Calculated properties

crystal, space group, case, theory, volume per atom [Å³/atom], expt.
RuVO3, #161, -, PET-OMat-S (machine-learned potential), 10.5, -
cubic barium metatitanate, #221, -, rSCAN, 12.8, volume 12.87 Å³/atom (diffraction)
Ta2MoCo9, R-3m, +1.6% uniaxial strain along [0001], EAM (force field), 12.3, -
ordered In0.5Ga0.5Te, #23, -, r2SCAN, 31.0, -
ordered Si0.5Sn0.5, #119, -, PBE, 21.8, -
ordered PtNiGe0.5Si1.5, #6, -, PBEsol, 13.6, -
Na2H4NiSe2O10, #2, -, MACE-MPA-0 (machine-learned potential), 11.3, -
WIr3O8, #12, under biaxial strain of +0.75% in the (100) plane, PBEsol, 10.8, -
Sc4Al3N7, R-3m, -1% biaxial strain in the (0001) plane, r2SCAN, 9.9, -
ordered Zr0.25Ti0.75O2, #21, -, GFN1-xTB (tight binding), 10.8, -
AuCu2, #164, -, EAM (force field), 13.9, -
spinel ZnSc2O4, -, under biaxial strain of +2% in the (001) plane, PET-OMAD-S (machine-learned potential), 12.0, -
NbReSe4, #187, -, PBE+D3(BJ), 20.1, -
Mn3Fe3GaBi, P-6m2, -, PBE, 13.5, -
CuPt-ordered InP0.5As0.5, -, -, PET-OMAD-S (machine-learned potential), 26.8, -
YRe2SiC, #63, -, rSCAN, 15.5, -